Computed values

DFT-PBEsol gives MnReSb8 (#1) a volume of 25.6 Å³ per atom. DFT-PBEsol gives SnSi5C6 (#8) a volume of 11.2 Å³ per atom. DFT-PBE predicts that vacancy-ordered double perovskite Cs2SnCl6 (#225) has a volume of 34.4 Å³ per atom. Experiment gives Cs2SnCl6 (Fm-3m) a volume of 30.77 Å³/atom (diffraction). PET-OMAD-S (machine-learned potential) predicts that Sc4AlInN6 (Cm) has a volume of 10.9 Å³ per atom. DFT-PBE predicts that ordered Zr0.5Hf0.5O2 (#65) has a volume of 12.8 Å³ per atom. DFT-PBE gives CaZnHf2O4F4 (#8) a volume of 12.0 Å³ per atom. SevenNet-0 (machine-learned potential) gives BiScSb2Se2Te4 (#6) a volume of 32.4 Å³ per atom. PBE+D3(BJ) gives Sn2PtS2Se4 (#8) a volume of 22.9 Å³ per atom. DFT-PBE predicts that Re3Ni (#194) has a volume of 13.8 Å³ per atom. DFT-PBEsol gives Sc2InY2N5 (#71) a volume of 12.7 Å³ per atom. SevenNet-0+D3(BJ) (machine-learned potential) gives YNbO4 (#4) a volume of 12.2 Å³ per atom. In the lab, YNbO4 (C2/c) shows a volume of 12.36 Å³/atom (diffraction). DFT (LDA) gives Ga3PAsSb (#44) a volume of 23.0 Å³ per atom.